Calculations on AgCrTe₂ [R3m] with r²SCAN+rVV10 yield a frequency-pressure slope of the highest phonon mode of 5.4 cm-1/GPa, a Grüneisen parameter γi of the highest-wavenumber mode of 1.32, a minimum mode Grüneisen parameter γ_min (ω ≥ 50 cm-1) of 1.32 and a B0 of 58 GPa.
With DFT (r2SCAN), we obtain for pyrite-type MgSe₂ a frequency-pressure slope of the highest phonon mode of 2.5 cm-1/GPa, a Grüneisen parameter γi of the highest-wavenumber mode of 0.50, a minimum mode Grüneisen parameter γ_min (ω ≥ 50 cm-1) of 0.2 and a B0 of 55 GPa.
Calculations on ThB₄O₈ [C2/c] with DFT (r2SCAN) yield a frequency-pressure slope of the highest phonon mode of 3.9 cm-1/GPa, a Grüneisen parameter γi of the highest-wavenumber mode of 0.55, a minimum mode Grüneisen parameter γ_min (ω ≥ 50 cm-1) of 0.23 and a B0 of 166 GPa.
Calculations on ErAu₃Al₇ [R-3c] with DFT (r2SCAN) yield a frequency-pressure slope of the highest phonon mode of 5.8 cm-1/GPa, a Grüneisen parameter γi of the highest-wavenumber mode of 1.77, a minimum mode Grüneisen parameter γ_min (ω ≥ 50 cm-1) of 0.4 and a B0 of 114 GPa.
With DFT (r2SCAN), we obtain for Ti4GeN3 [P63/mmc] a frequency-pressure slope of the highest phonon mode of 3.8 cm-1/GPa, a Grüneisen parameter γi of the highest-wavenumber mode of 1.50, a minimum mode Grüneisen parameter γ_min (ω ≥ 50 cm-1) of 1.2 and a B0 of 225 GPa.
Calculations on NbAs (niobium monoarsenide) [P-6m2] with DFT (r2SCAN) yield a frequency-pressure slope of the highest phonon mode of 2.0 cm-1/GPa, a Grüneisen parameter γi of the highest-wavenumber mode of 1.26, a minimum mode Grüneisen parameter γ_min (ω ≥ 50 cm-1) of 1.26 and a B0 of 163 GPa. Measurements on NbAs (tetragonal, I41md) find a bulk modulus of 179.6 GPa (powder, 300 K, high-pressure XRD).
With DFT (r2SCAN), we obtain for NdAg₂Ge₂ [I4/mmm] a frequency-pressure slope of the highest phonon mode of 5.1 cm-1/GPa, a Grüneisen parameter γi of the highest-wavenumber mode of 1.73, a minimum mode Grüneisen parameter γ_min (ω ≥ 50 cm-1) of 1.73 and a B0 of 91 GPa.
With DFT (r2SCAN), we obtain for NaBS₂ (sodium metathioborate) [R-3c] a frequency-pressure slope of the highest phonon mode of 8.9 cm-1/GPa, a Grüneisen parameter γi of the highest-wavenumber mode of 0.20, a minimum mode Grüneisen parameter γ_min (ω ≥ 50 cm-1) of -0.4 and a B0 of 21 GPa.
Calculations on Hf₃Cu₄Si₄ [Immm] with DFT (r2SCAN) yield a frequency-pressure slope of the highest phonon mode of 4.2 cm-1/GPa, a Grüneisen parameter γi of the highest-wavenumber mode of 1.72, a minimum mode Grüneisen parameter γ_min (ω ≥ 50 cm-1) of 1.5 and a B0 of 163 GPa.
With DFT (r2SCAN), we obtain for Zr₃NiO [Cmcm] a frequency-pressure slope of the highest phonon mode of 4.6 cm-1/GPa, a Grüneisen parameter γi of the highest-wavenumber mode of 1.77, a minimum mode Grüneisen parameter γ_min (ω ≥ 50 cm-1) of 1.0 and a B0 of 161 GPa.
With DFT (r2SCAN), we obtain for Ir₆Sn₅B₂ [P-62m] a frequency-pressure slope of the highest phonon mode of 4.5 cm-1/GPa, a Grüneisen parameter γi of the highest-wavenumber mode of 1.29, a minimum mode Grüneisen parameter γ_min (ω ≥ 50 cm-1) of 1.0 and a B0 of 191 GPa.
With r²SCAN+rVV10, we obtain for LaCoSi [P4/nmm] a frequency-pressure slope of the highest phonon mode of 3.4 cm-1/GPa, a Grüneisen parameter γi of the highest-wavenumber mode of 0.48, a minimum mode Grüneisen parameter γ_min (ω ≥ 50 cm-1) of 0.18 and a B0 of 50 GPa.